GaAlBP3 (Imm2, No. 44), constrained to the InAlBP3 lattice by PBEsol → calculated band gap 0.87 eV
Zn2GaBiO6 (R3, No. 146) by TPSSh → calculated band gap 1.21 eV
Hf6Al2PN (C2/m, No. 12) by r2SCAN → calculated band gap 0.00 eV
Mn6Al2O (P-3m1, No. 164) by r2SCAN → calculated band gap 0.00 eV
caesium hydride (Pm-3m, No. 221) by GW (G0W0@PBE) → calculated band gap 4.45 eV [experimental value: CsH (Fm-3m): band gap 4.4 eV (at zero pressure)]
Co6Fe3Al2In (Immm), -0.75% uniaxial strain along [100] by PBEsol → calculated band gap 0.00 eV
3R-tantalum(IV) selenide, P = 8 GPa by rVV10 → calculated band gap 0.00 eV [experimental value: TaSe2 (R3m) at ambient pressure: band gap 0 eV (a metal, no gap)]
Hf5ZrMnMg5 (Imm2, No. 44) by HSE06 → calculated band gap 0.00 eV
In2Al5GaTe4S4 (Cm, No. 8), +3.6% biaxial strain parallel to (100), zero out-of-plane strain by HSE06+D3 → calculated band gap 0.97 eV
CaAgGa6 (P4/mmm, No. 123), P = 5 GPa by PBEsol → calculated band gap 0.00 eV
ZnGaSnBi3 (Imm2, No. 44), [001]–[100] shear strain: +6.75% by HSEsol → calculated band gap 0.00 eV
LaPS (Pnma, No. 62), +3% axial strain in the [100] direction by HSE06 → calculated band gap 0.77 eV
VRuIrSi3 (Pmm2) by HSE03 → calculated band gap 0.00 eV
La2Ni2SnSiN2 (P4mm, No. 99) by HSE06 → calculated band gap 0.00 eV
MnGeO4 (C2/m, No. 12) by PBEsol+DMFT → calculated band gap 2.17 eV
MgZn4STe4 (I-4m2, No. 119) by HSE06 → calculated band gap 2.30 eV